Calculated properties

Formula & Space group & System & Theory & Volume [Å³/atom] & measured \\
\hline
D022 TaNi$_3$ & I4/mmm & -1.2% equibiaxial strain in (001) & r2SCAN+SOC & 11.9 & unstrained TaNi3 (I4/mmm): volume = 12.26 Å³/atom (diffraction) \\